DFT results

HSEsol gives a 2D form of SSeW (P$\bar{3}$m1) (number of layers: 1) (remark: doubtful) an IP of 6.26 eV. revTPSS predicts that a (110)-oriented surface of zinc-blende CHf (14.3 Å thick film) (remark: doubtful: it includes the strain energy of another functional's geometry) has a γ$_{surf}$ of 2.08 J/m². Measurements on CHf (phase not stated) find a mean surface energy of 2.13 J/m² (1723 K, multiphase equilibrium). HSE06@PBE predicts that BiSbSe2Te (R3m) has a calculated lowest direct band-gap energy E$_{dir}$ of 0.965 eV. In the lab, BiSbSe2Te (tetradymite solid solution, R-3m) shows a band gap of 0.3 eV (77 K, scanning tunneling spectroscopy). GGA-PBE gives Ta2Nb2TiC5 (Cm) a lattice parameter along the a axis of 10.45 angstrom, a lattice parameter b of 3.148 angstrom and a unit cell dimension c of 7.715 angstrom. GGA-PBEsol predicts that a (001)-oriented surface of AlLiO$_2$ (P4$_1$2$_1$2) (11.0 Å thick film) has a calculated lowest direct band-gap energy E$_{dir}$ of 3.838 eV. vdW-DF-C09 gives a neutral Te antisite on the Mo site in MoTaTe$_4$ (P$\bar{6}$m2) (relative to the pure elements, supercell of 24 atoms) (remark: doubtful: it includes the strain energy of another functional's geometry) a defect formation energy of 3.47 eV. PET-OMAD-S (machine-learned potential) predicts that a neutral C interstitial defect in MoNbRu$_6$ (P4/mmm) ((001) biaxial strain ε = +2%, 32-atom cell, relative to the pure elements) has a defect formation energy of -0.89 eV. PBE+D3(BJ) gives a 2D form of ordered Hf$_{0.25}$Zr$_{0.75}$S$_2$ (P$\bar{3}$m1) (layer count 2) an IP of 6.37 eV. GGA-PBEsol gives a (100)-oriented surface of marcasite-type RuSb$_2$ (15.0 Å thick film) (remark: doubtful: it includes the strain energy of another functional's geometry) a γ$_{surf}$ of 1.87 J/m². GGA-PBEsol predicts that substitutional Hf on the Ti site in OTi (P6$_3$/mmc) (substituted fraction x = 1/18) has a lattice parameter along the a axis of 2.757 angstrom, a unit cell dimension c of 5.758 angstrom, a ⟨d⟩ from the doped site to its 6 NNs of 2.183 angstrom and an atomic volume change ΔΩ/Ω$_0$ of 1.357 %. GGA-PBEsol predicts that AgF$_8$FeRb$_4$ (C2/m) (remark: not the ground state) has a lattice parameter along the a axis of 14.48 angstrom, a lattice parameter b of 4.233 angstrom and a unit cell dimension c of 8.797 angstrom. PBE+D3(BJ) predicts that S$_2$Sn (P4$_2$/nmc) has a lattice parameter along the a axis of 3.770 angstrom, a unit cell dimension c of 10.73 angstrom, a mass per unit volume of 3.979 g/cm^3, an average nearest-neighbor distance of 2.430 angstrom and an average bond length from Sn to its 4 closest atoms of 2.430 angstrom. As measured, S2Sn (P-3m1) has a density of 4.49 g/cm³. AM05 predicts that Ag substituting for Cu in θ-Al2Cu (I4/mcm) (1 in 8) has an electronic density of states near the Fermi level (within about 0.4 eV) of 0.344 states/eV per atom. r²SCAN predicts that AlCCrTa (P$\bar{3}$m1) (remark: doubtful: the average over energy may be far from the value at the Fermi level itself, and can even change the other way) has an electronic density of states near the Fermi level (within about 0.4 eV) of 0.499 states/eV per atom. r²SCAN+rVV10 gives Al$_5$CuW$_2$ (P4/mmm) an electronic density of states near the Fermi level (within about 0.4 eV) of 0.114 states/eV per atom. RPBE predicts that a (0001)-oriented surface of ordered Si$_{0.5}$Sn$_{0.5}$ (P$\bar{6}$m2) (H-terminated 14.1 Å slab) has an IP of 4.26 eV. GGA-PBEsol predicts that a neutral Si vacancy in diamond cubic Si (Fd-3m) (32-atom cell, from the pure elements) has a defect formation energy of 3.72 eV. Experimentally, Si (Fd-3m) has a vacancy formation energy of 3.6 eV (error 0.5 eV). HSE predicts that a (110)-oriented surface of N$_2$ScY (P4/mmm) (7.1 Å thick film) has a calculated lowest direct band-gap energy E$_{dir}$ of 1.158 eV. GGA-PBEsol gives a (10$\bar{1}$0)-oriented surface of BaBiLi (P$\bar{6}$2m) (21.8 Å thick film) a conduction band minimum below the vacuum level of 2.22 eV. GGA-PBE gives a (010)-oriented surface of ordered Sc$_{0.4}$In$_{0.4}$Al$_{0.2}$N (Imm2) (9.2 Å thick film) a calculated lowest direct band-gap energy E$_{dir}$ of 1.025 eV. HSE06@PBE gives a neutral Ga-site vacancy (site 3 of 3) in a sheet of AlGa$_5$Se$_6$ (36-atom simulation cell) an IP of 6.08 eV. HSE06@PBE gives a (010)-oriented surface of AlB$_3$N$_3$P (Cm) (7.0 Å thick film) a calculated E$_{gap}$ of 2.13 eV. MACE-MPA-0 (machine-learned potential) predicts that ordered Cs$_{0.5}$Rb$_{0.5}$H (R$\bar{3}$m) has an average volume per atom of 29.4 Å³/atom. PET-MAD-S 1.6 (machine-learned potential) gives a neutral Ta-site vacancy (site 2 of 2) in MoS$_8$Ta$_2$Ti (Pmm2) (relative to the pure elements, supercell of 24 atoms) (remark: doubtful: it includes the strain energy of another functional's geometry) a defect formation energy of 5.53 eV. GGA-PBE gives InGaS3 (R32) an electron band mass of 0.08 m₀. DFT-LDA gives N substituting for O (next to 1 Cd and 3 Ga) in Cd2InGa3O8 (R-3m) (1 in 16) a M$_{tot}$ per cell of 1 Bohr magnetons and a max. atomic spin moment m$_s$ of 0.658 Bohr magnetons. GGA-PBE predicts that a (0001)-oriented surface of Rh$_3$W (P6$_3$/mmc) (4.3 Å thick film) has a WF of 4.87 eV. AM05 predicts that a neutral H interstitial defect in Li$_4$Sr (P6$_3$/mmc) (supercell of 30 atoms, under lithium-rich conditions) (remark: doubtful: it includes the strain energy of another functional's geometry) has a defect formation energy of -0.58 eV. GGA-PBEsol gives a (0001)-oriented surface of dhcp Al (7.0 Å thick film) a WF of 3.98 eV. In the lab, Al (fcc, Fm-3m) shows a work function of 4.19 eV. r²SCAN+rVV10 gives a neutral Se-site vacancy (site 1 of 4) in NbSe$_8$W$_3$ (Pmm2) (relative to the pure elements, supercell of 24 atoms) a defect formation energy of 3.52 eV. PBE+D3(BJ) predicts that substitutional Zn on the Ga site (site 7 of 8) in ordered GaTe$_{0.5}$Se$_{0.375}$S$_{0.125}$ (P3m1) (dopant: Zn, 3.12%) has a lattice parameter along the a axis of 3.918 angstrom, a unit cell dimension c of 32.06 angstrom, a ⟨d⟩ from the doped site to its 4 NNs of 2.561 angstrom and an atomic volume change ΔΩ/Ω$_0$ of -0.610 %. r²SCAN+D3(BJ) predicts that a 2D form of ordered W$_{0.75}$Mo$_{0.25}$S$_{1.75}$Te$_{0.25}$ (Cm) (layer count 2) has a cleaving energy of 0.46 J/m².